Task: estimate the TM result for L12 Ni3Ge (Pm-3m).
Answer: average volume per atom 11 Å3/atom

Q: What does PET-OMat-S (machine-learned potential) give for Ti₂FeSi₂ (C2/m, monoclinic)?
A: The average volume per atom is 14 Å3/atom.

Task: estimate the PBEsol result for VTaO₅ (P4/n, tetragonal).
Answer: average volume per atom 13 Å3/atom
Measurements on VTaO5 (Pnma) find a volume of 16.19 Å³/atom (diffraction).

Q: What does CHGNet 0.3.0 (machine-learned potential) give for CuUBa₂O₆ (I4/m, tetragonal)?
A: The average volume per atom is 15 Å3/atom.

Q: What does PBEsol give for ZnBe₂Te₃ (Cc, monoclinic)?
A: The average volume per atom is 24 Å3/atom.

Task: estimate the r²SCAN result for IrTa₄ (I4/m, tetragonal).
Answer: average volume per atom 17 Å3/atom

Task: estimate the r²SCAN result for In₂Ag₂SSe₃ (C2, monoclinic).
Answer: average volume per atom 27 Å3/atom

Q: What does HSE06 give for wolframite-type NbGaO₄?
A: The average volume per atom is 11 Å3/atom.
Experiment gives NbGaO4 (C2) a volume of 12.59 Å³/atom (diffraction).

Task: estimate the PET-OMat-S (machine-learned potential) result for Ir₃Fe₂ (R-3m, rhombohedral).
Answer: average volume per atom 14 Å3/atom

Q: What does HSE06 give for Cs₂GeF₂Cl₄ (I4/mmm, tetragonal)?
A: The average volume per atom is 30 Å3/atom.

Q: What does LDA give for Ti₂N₂S (Cmc2₁, orthorhombic)?
A: The average volume per atom is 17 Å3/atom.

Task: estimate the HSE06 result for Ga₆PAs₅ (C2, monoclinic).
Answer: average volume per atom 22 Å3/atom

Task: estimate the r2SCAN+rVV10 result for LaRuNiGa2 (P4/nmm).
Answer: average volume per atom 18 Å3/atom

Q: What does PBEsol give for BeHg4Se3Te2 (Imm2)?
A: The average volume per atom is 28 Å3/atom.

Task: estimate the r²SCAN result for InAlSr₆O₂ (Fm-3m, cubic).
Answer: average volume per atom 28 Å3/atom

Q: What does PBEsol give for BaAsF (C2/m, monoclinic)?
A: The average volume per atom is 24 Å3/atom.